{"formula": "B2 ScPt", "sg": "Pm-3m", "observed": "volume 17.48 Å³/atom (diffraction)", "xc": "PBEsol", "mean atomic volume [Å^3/atom]": 17.4}
{"formula": "AlCu", "sg": "P3m1", "xc": "PBEsol", "D(E) averaged from about 0.2 eV below to about 0.2 eV above EF [states/eV per atom]": 0.310, "Drude plasma energy ħω_p averaged over directions [eV]": 6.910, "in-plane Drude plasma frequency [eV]": 6.829, "c-axis Drude plasma frequency [eV]": 7.069, "direction-averaged ρλ [10⁻¹⁶ Ω m²]": 10.05, "product of resistivity and electron mean free path in the ab plane [10⁻¹⁶ Ω m²]": 10.28}